Simulation summary

crystal; symmetry; system; functional; result; observed
HgZn₅S₅Se; P3m1; -2.4% uniaxial deformation along [0001], cell otherwise fixed; HSE06; "average nearest-neighbour interatomic distance 2.352 Å; minimum first-shell distance around Se 2.417 Å; longest Se–neighbour distance in the first coordination sphere 2.436 Å"; -
Cd₃ZnS₂Te₂; R3m; (0001) in-plane biaxial strain of +0.5%; HSE06; "unit-cell edge length a 4.346 Å; c 42.30 Å; density ρ 5.199 g/cm³; average nearest-neighbour interatomic distance 2.553 Å; minimum first-shell distance around Cd 2.534 Å; longest Cd–neighbour distance in the first coordination sphere 2.836 Å"; -
BaBe₂ZnB₂O₆F₂; P-3; at a pressure of 8 GPa; r2SCAN; average electron effective mass 0.64 m_0; -
Sr2IrPtGa4; Amm2; -; LDA; N(E) within ~0.2 eV of EF 0.449 states/eV per atom; -
KHCl₂; R-3m; constrained to the KHBr₂ lattice; PET-OMat-S+D3(BJ) (machine-learned potential); B0 5 GPa; -
L12 CrPt₃; -; -; PBEsol; "unit-cell edge length a 3.860 Å; density ρ 18.40 g/cm³; average nearest-neighbour interatomic distance 2.729 Å; minimum first-shell distance around Pt 2.729 Å; longest Pt–neighbour distance in the first coordination sphere 2.729 Å"; a = 3.874 Å (quoted Cr-Cr distance along the cube edge)
Ta₂Cr₃Fe; R-3m; -; PET-OMat-S (machine-learned potential); "c44 70.55 GPa; polycrystalline Poisson's ratio ν (Hill average) 0.361; vL (polycrystal) 5.226 km s⁻¹; S-wave velocity of the polycrystalline material 2.439 km s⁻¹; elastic-constant Debye temperature TD 342.6 K"; -
U₄ReOsAl₆; P-3m1; +4.5% uniaxial deformation along [0001], cell otherwise fixed; LDA; "N(E) within ~0.4 eV of EF 1.702 states/eV per atom; spin polarisation in the vicinity of the Fermi level 32.52 %; maximum local spin moment 1.634 Bohr magnetons; E(ε) − E(0) 23.86 meV per atom; uniaxial stress σ (positive in tension) 9.673 GPa"; -